DFT results

| Compound | Space group | Case | Functional | Remark | Result | experimental value |
|---|---|---|---|---|---|---|
| PbCd₂SeTe₂ | Cm | -1.5% uniaxial strain along [010] | DFT-LDA | - | strain energy E_s 0.843 meV/atom; uniaxial stress (tension positive) -0.488 GPa | - |
| Pd₄Ni | Immm | - | DFT (PBEsol) | - | polycrystalline longitudinal elastic wave velocity v_l 5.010 km s⁻¹; aggregate shear-wave velocity V_S 2.371 km s⁻¹; θ_D^el 330.7 K | - |
| Rb₂LiLuF₆ | Fm3̄m | - | PET-MAD-S 1.6 (machine-learned potential) | without LO-TO splitting | ω_max(Γ) 491 1/cm | - |
| Na₂LiAu₃C₆ | R32 | - | r2SCAN meta-GGA | - | CBM effective mass 0.30 m_0 | - |
| Rh₂Ga₂Sn | P3̄m1 | - | MS-PBEl | - | formation energy -0.50 eV per atom | - |
| Hf₂NbAlC₄ | Pmmm | - | SevenNet-l3i5 (machine-learned potential) | - | mean atomic volume 11.7 Å3/atom | - |
| Sr₂Zn₄AlInSi₂ | C2 | - | MACE-MPA-0 (machine-learned potential) | - | formation energy -0.30 eV per atom | - |
| zincblende strontium oxide | - | - | DFT-LDA | - | mean atomic volume 20.5 Å3/atom | SrO (Fm-3m): volume 14.99 Å³/atom (diffraction) |
| Ba₆Na₂CdIn₃ | Immm | - | DFT (PBEsol) | - | density ρ 4.814 g/cm3; mean nearest-neighbor separation 3.604 Å; lattice constant a 5.983 Å; cell length b 8.516 Å; unit-cell edge length c 17.96 Å; average distance from Cd to its 8 nearest neighbors 3.570 Å | - |
| Pd₃MgCu₂ | P3̄m1 | on the lattice of Pd3AgCu2 | r2SCAN meta-GGA | - | average DOS within approximately ±0.2 eV of the Fermi level 0.399 states/eV per atom; ħω_p (directional average) 6.551 eV; unscreened plasma energy in the basal plane 6.799 eV; c-axis unscreened plasma energy 6.023 eV; direction-averaged ρλ 9.297 10⁻¹⁶ Ω m²; bulk resistivity × MFP, basal plane 8.136 10⁻¹⁶ Ω m² | - |
| Zn₅S₄Se | R3m | - | Stillinger-Weber (force field) | - | mean atomic volume 20.4 Å3/atom | - |
| Al₂Hf₂O₇ | C2/m | - | DFT (PBEsol) | - | formation energy -3.08 eV per atom | - |
| Sr₄Ca₂P₃At₃ | C2/m | - | r2SCAN meta-GGA | - | average distance from Sr to its 3 nearest neighbors 3.029 Å; average distance from Ca to its 3 nearest neighbors 2.880 Å | - |
| Fe₃Co₄Ge | P4/mmm | - | HSE06 hybrid DFT | - | aggregate shear-wave velocity V_S 3.618 km s⁻¹; θ_D^el 525.5 K | - |
| CuAl2-type In₂Cu | - | +4.5% shear strain between [001] and [100] | HSE06 hybrid DFT | - | softest optical mode frequency at q = 0 (negative if unstable) 67.61 1/cm | - |
| GaAl₅SbAs₅ | P3m1 | -4.5% biaxial strain in the (0001) plane, other dimensions held | DFT (PBEsol) | - | softest optical mode frequency at q = 0 (negative if unstable) 31.02 1/cm | - |